| formula | symmetry | system | measured | theory | remark | calculated electronic band gap [eV] |
|---|---|---|---|---|---|---|
| lime (calcia) | - | - | band gap = 6.9 eV (direct, from optical data) | HSE06 | - | 5.3 |
| Sr₃As₂O₆ | P1̄ | - | - | HSE06 | - | 4.6 |
| orthorhombic LaScO3 | Pnma | start: HSE06 | band gap = 6.0 eV (onset of optical conductivity) | G₀W₀@HSE06 with spin-orbit coupling | - | 7.1 |
| Cs2S2 | Immm | - | - | HSE06 | - | 2.7 |
| GeSi₂S₆ | C2/c | - | - | HSE06 | - | 2.8 |
| ErPdCu4 | F-43m | - | - | r2SCAN | 4f levels left out | 0.0 |
| Sc2IrO6 | P321 | - | - | HSE06 | - | 2.0 |
| Ag₂B₂Se₃S | C2 | - | - | DD-r2SCANH with spin-orbit coupling | - | 2.8 |
| Ag₃PSe₄ | Pmn2₁ | - | - | HSE06 | - | 1.4 |
| potassium tin sulfide (KSnS₃) | P1̄ | - | - | HSE06 | - | 2.3 |
| calcium tantalum oxide (Ca₃Ta₅O₁₅) | P4/mbm | - | - | r2SCAN | - | 0.0 |
| murdochite-type Mg₆MnO₈ | - | - | - | HSE06 | - | 4.6 |
| hexagonal lithium tetrahydroborate | P6₃mc | - | - | r2SCAN | - | 7.3 |
| K2TeS4 | C2/m | - | - | HSE06 | - | 2.4 |
| Sr2VO(AsO4)2 | Cc | - | - | HSE06 | - | 3.4 |
| tungsten sulfide selenide | P6̄m2 | - | WSeS (P3m1): optical gap = 1.89 eV (film, 1 layer, 4 K, reflectance contrast and photoluminescence) | vdW-DF3-opt2 | - | 0.8 |